DFT results

Pt3CoSiGe3 in Pm
functional: PET-OMat-S (machine-learned potential)
mean atomic volume: 15.5 Å^3/atom

HfTi2Mo3N6 in P3m1, +0.8% biaxial strain in the (0001) plane
functional: DFT-r2SCAN
mean atomic volume: 10.3 Å^3/atom

t-Se
functional: DFT (LDA)
remark: doubtful: it relaxed to a cell whose proportions differ from the given one's by over 8%
mean atomic volume: 24.0 Å^3/atom
measured: volume 27.26 Å³/atom (diffraction)

BaCdAsF in P4/nmm
functional: DFT-r2SCAN
mean atomic volume: 23.5 Å^3/atom

Co in No. 229
functional: DFT-PBE
mean atomic volume: 11.1 Å^3/atom
measured: Co (Fm-3m): volume 11.17 Å³/atom (diffraction)

GeSi4 in No. 8, (100) plane strained biaxially by +0.5%
functional: PET-OMat-S (machine-learned potential)
mean atomic volume: 21.1 Å^3/atom

intermetallic NiPtCd2Al8 in No. 10, (001) plane strained biaxially by +1.5%
functional: DFT-PBEsol
mean atomic volume: 18.3 Å^3/atom

As2FeAlO6 in No. 160
functional: DFT-PBEsol
mean atomic volume: 12.1 Å^3/atom

NaTaN2 (sodium tantalum nitride) in No. 166
functional: DFT-PBEsol
mean atomic volume: 11.8 Å^3/atom

SnSi4C3Ge2 in No. 156
functional: GFN1-xTB (tight binding)
mean atomic volume: 16.0 Å^3/atom

Al2AsSb in No. 160, (0001) plane strained biaxially by +1%
functional: PET-OMat-S+D3(BJ) (machine-learned potential)
mean atomic volume: 26.3 Å^3/atom

BeCd3Se2Te2 in No. 156
functional: DFT-PBE
mean atomic volume: 29.8 Å^3/atom